Within HSE, Nb$_{2}$O$_{6}$Pb (C2/c, no. 15) is found to have an energy of formation of -2.44 eV/atom. Within the study of a defect in HSE06 (with r2SCAN's lattice and size correction), In-site Mo in bixbyite In$_{2}$O$_{3}$ is found to have a defect's deepest level by HSE06, from the nearer band edge of 1.01 eV. Hg$_{2}$Te$_{3}$Zn (Cc, no. 9) was studied in r2SCAN+rVV10, where its volume equals 32.3 Å³/atom. Within HSE, Sr3Sc4O9 (R3) is found to have a volume of 13.7 Å³/atom. Within band alignment in G0W0 (on r2SCAN's bands), a BCLi(11$\bar{2}$0) slab (P6$_{3}$/mmc, no. 194) (remark: about 0.9 eV more on a face of like energy) is found to have an ionisation energy by G0W0 of 4.62 eV and an electron affinity by G0W0 of 2.91 eV. Within r2SCAN+rVV10, AsHgInSe (R3m, no. 160) is found to have a density of 6.83 g/cm³, an energy above competing phases of 24 meV/atom and a cohesive energy of 2.61 eV/atom. a FeMoSi(210) slab (Pnma, no. 62) was studied in r²SCAN, where its surface energy equals 2.10 J/m2. Within r2SCAN+rVV10, 3R-NbSe$_{2}$ (spin-unpolarized) is found to have a density of 6.25 g/cm³, a cohesive energy of 5.05 eV/atom and a states at Fermi level of 0.915 per eV per atom. As measured, NbSe2 (P63/mmc) has a density of 6.3 g/cm³. Within r²SCAN, the (31-1) surface of Sr4Ti5Si4O22 (C2/m) is found to have a surface energy of 1.20 J/m2. Within r²SCAN, an AlMgPd(211) slab (Imma, no. 74) is found to have a surface energy of 1.30 J/m2. Al$_{3}$Hf$_{2}$Li (R$\bar{3}$m, no. 166) was studied in r²SCAN, where its density equals 7.22 g/cm³, its energy above competing phases equals 52 meV/atom, its cohesive energy equals 4.54 eV/atom and its states at Fermi level equals 0.34 per eV per atom. Within r²SCAN, B$_{6}$Fe$_{3}$Th$_{2}$ (Cmmm, no. 65) is found to have an energy of formation of -0.41 eV/atom. Within r2SCAN+rVV10, Rb4SrCl6 (R-3c) is found to have an energy of formation of -2.45 eV/atom. Within HSE, AgGaOS (P21/c) is found to have a calculated least direct gap of 2.07 eV. Within r²SCAN, CsGdMgTe$_{3}$ (Cmcm, no. 63) is found to have a net moment of 0.00 μB/atom. chalcopyrite CuGaTe$_{2}$ was studied in r2SCANh, where its calculated least direct gap equals 1.33 eV, its calculated band gap with spin-orbit coupling equals 1.13 eV, its density equals 5.92 g/cm³ and its energy above competing phases equals -60 meV/atom. In experiments on it, the band gap is 1.2 eV (chalcopyrite, 300 K), the band gap is 1.23 eV (chalcopyrite) and the density is 5.99 g/cm³ (chalcopyrite). a B$_{7}$F$_{56}$FeSn$_{16}$(100) slab (Cm, no. 8) was studied in r2SCAN+rVV10, where its surface energy equals 0.19 J/m2. BiNiSe (P213) was studied in r2SCAN+rVV10, where its energy of formation equals -0.27 eV/atom. Within r²SCAN, Co$_{3}$Fe$_{2}$Ge (P$\bar{3}$m1, no. 164) (remark: on (0001)) is found to have a potential of zero charge in r2SCAN of -0.40 V and a double layer's capacitance in r2SCAN of 32.2 μF/cm². Within r²SCAN, Rb2Ca2(SO4)3 (P213) is found to have a volume of 15.7 Å³/atom. In experiments on it, the volume is 15.46 Å³/atom (293 K, diffraction). Rb2MoAs2O9 (P-1) was studied in r2SCAN+rVV10, where its density equals 4.11 g/cm³, its energy above competing phases equals -14 meV/atom and its cohesive energy equals 4.67 eV/atom. Within r²SCAN, LaNiZn (P-62m) (no spin) is found to have an energy of formation of -0.35 eV/atom. a GeNi$_{3}$Ta$_{2}$(0001) slab (P6$_{3}$/mmc, no. 194) was studied in r²SCAN, where its surface energy equals 2.37 J/m2. Within r2SCAN+U, a BFe$_{7}$O$_{32}$P$_{8}$(10$\bar{2}$) slab (P1, no. 1) (remark: perhaps lowered by a distortion) is found to have a surface energy of 0.57 J/m2. Within HSE, CaS$_{4}$Y$_{2}$ (Pnma, no. 62) is found to have a calculated band gap of 2.46 eV. Within the study of doping limits (r2SCAN+rVV10, against HSE06's band edges), GeS$_{2}$ (P2$_{1}$/c, no. 14) is found to have a n-type doping limit below the conduction-band bottom of -0.01 eV. CuRbSe$_{4}$Sm$_{2}$ (Cmcm, no. 63) was studied in r²SCAN, where its energy of formation equals -1.76 eV/atom. Within r2SCAN+U, La8Cu7NbO24 (Pm-3m) is found to have an energy of formation of -2.44 eV/atom. In$_{3}$Ni$_{2}$Sr$_{3}$ (Cmcm, no. 63) (spin-unpolarized) was studied in r²SCAN, where its density equals 5.59 g/cm³, its cohesive energy equals 3.06 eV/atom and its states at Fermi level equals 0.532 per eV per atom. Within r²SCAN, the (01-12) surface of Au8Sn3 (R-3c) (remark: perhaps lowered by a distortion) is found to have a surface energy of 0.40 J/m2. Within r²SCAN, the (20-1) surface of LaPt2Al3 (C2/m) is found to have a work function of 3.57 eV. GeMg$_{2}$O$_{4}$ (Imma, no. 74) was studied in HSE, where its calculated least direct gap equals 4.92 eV. Experiment gives GeMg2O4 (spinel, Fd-3m) an optical gap of 5.1 eV (film, spectroscopic ellipsometry).